When P<sub>S</sub> (site 1 of 2) in a sheet of Zr<sub>3</sub>S<sub>5</sub>Te (1/20 substitution) is calculated with r2SCAN meta-GGA, the unit-cell parameter a is 6.469 angstrom, the thickness between the outermost atoms is 3.409 angstrom, the avg. dopant–NN distance (3 neighbors) is 2.541 angstrom and the change in the in-plane area per atom is -0.555 %.
When tetragonal SrPdSb (No. 109) is calculated with r2SCAN meta-GGA, the unit-cell parameter a is 4.537 angstrom and the c is 15.82 angstrom.
When Bi<sub>Si</sub> in hexagonal Ti<sub>2</sub>SiN (No. 194) (1/8 substitution) is calculated with r2SCAN meta-GGA, the unit-cell parameter a is 3.011 angstrom, the c is 12.84 angstrom, the avg. dopant–NN distance (12 neighbors) is 2.891 angstrom and the lattice volume change on a per-atom basis is 3.116 %.
We ran r2SCAN meta-GGA on La<sub>Ba</sub> in cubic Ba<sub>2</sub>Ir<sub>3</sub>O<sub>9</sub> (No. 197) (1/4 substitution) and found that its unit-cell parameter a is 9.393 angstrom, its avg. dopant–NN distance (9 neighbors) is 2.689 angstrom and its lattice volume change on a per-atom basis is -1.869 %.
We ran r2SCAN meta-GGA on Cd6HgSeTe6 (R3m) and found that its unit-cell parameter a is 4.599 angstrom and its c is 78.72 angstrom.
When FeB-type titanium monosilicide is calculated with r2SCAN meta-GGA, the unit-cell parameter a is 6.509 angstrom, the lattice parameter b is 3.630 angstrom and the c is 4.991 angstrom. When TiSi (Pnma) is measured, a = 6.55, b = 3.64, c = 4.99 Å (published cell of synthetic TiSi, on the paper's own axes).
When Li<sub>Sn</sub> (next to 3 S and 3 Te) in triclinic Pb<sub>4</sub>Sn<sub>3</sub>S<sub>2</sub>Te<sub>5</sub> (No. 1) (1/6 substitution) is calculated with DFT (PBEsol), the unit-cell parameter a is 4.325 angstrom, the lattice parameter b is 9.803 angstrom, the c is 10.77 angstrom, the avg. dopant–NN distance (6 neighbors) is 3.048 angstrom and the lattice volume change on a per-atom basis is -2.113 %.
We ran r2SCAN meta-GGA on trigonal ordered Mg<sub>0.5</sub>Cd<sub>0.125</sub>Zn<sub>0.375</sub>O (No. 156) and found that its unit-cell parameter a is 3.286 angstrom and its c is 21.09 angstrom.